Calculated properties

Within r2SCAN+rVV10, ZnZrN2 (Pna21) is found to have a ΔHf of -1.10 eV per atom.
Within r2SCAN meta-GGA, monoclinic ZnZr₆N₃ (P2₁/m) is found to have a ΔHf of -1.24 eV per atom.
orthorhombic LaNi₂AsN (Cmcm) was studied in r2SCAN meta-GGA, where its ΔHf equals -0.83 eV per atom.
Within r2SCAN meta-GGA, hexagonal Ti₃Zn (P6₃/mmc) is found to have a ΔHf of -0.10 eV per atom.
UBr3F (C2/m) was studied in r2SCAN+D4, where its ΔHf equals -2.20 eV per atom.
Within r2SCAN+rVV10, rhombohedral RbInO₂ (R3̄m) is found to have a ΔHf of -1.81 eV per atom.
Within r2SCANh, pyrophanite (MnTiO₃) (R3̄) is found to have a ΔHf of -2.90 eV per atom. When it is measured, the formation enthalpy is -1359 kJ/mol (298 K, Kubaschewski's thermochemical tables).
Within r2SCAN meta-GGA, melilite-type Ca₂ZnGe₂O₇ is found to have a ΔHf of -2.36 eV per atom.